compound & symmetry & case & functional & remark & top zone-centre optical mode [cm^-1] & experiment \\
\hline
rhombohedral LaAgNiZn & R3m & - & PET-OMat-S (machine-learned potential) & without LO-TO splitting & 185 & - \\
tetragonal K₂NaInF₆ & I4/m & in the Rb₂NaInF₆ lattice & HSE06 hybrid DFT & without LO-TO splitting & 490 & - \\
tetragonal germanium disulphide & I4̄2d & -1.2% axial strain in the [110] direction & GGA-PBEsol & without LO-TO splitting & 396 & - \\
LiCu3 & Pm-3m & - & HSE06 hybrid DFT & without LO-TO splitting & 394 & - \\
r-BN & R3m & -2% uniaxial strain along [11-20] & rev-vdW-DF2 & without LO-TO splitting & 1397 & unstrained BN (rhombohedral, ABC stacking, R3m): highest zone-centre phonon 1366 cm⁻¹ (powder, Raman spectroscopy) \\
trigonal TaPtS₃Se & P3m1 & - & r2SCAN+rVV10 & without LO-TO splitting & 355 & - \\
tetragonal Pt₂Cu₅Ni & I4/mmm & ε_biax = -1% in the (100) plane & EAM (force field) & without LO-TO splitting & 292 & - \\
monoclinic GaAlSb₂ & C2/m & - & GGA-PBEsol & without LO-TO splitting & 324 & - \\
trigonal Ge₄Si₃C & P3m1 & - & PET-OMAD-S (machine-learned potential) & without LO-TO splitting & 615 & - \\
orthorhombic BaCaCdP₂ & Cmc2₁ & - & r2SCAN meta-GGA & without LO-TO splitting & 274 & - \\
K2Na4BiAs & Pmm2 & - & GGA-PBEsol & without LO-TO splitting & 200 & - \\
orthorhombic Nb₂TaMo₃ & Cmm2 & - & GGA-PBEsol & without LO-TO splitting & 258 & - \\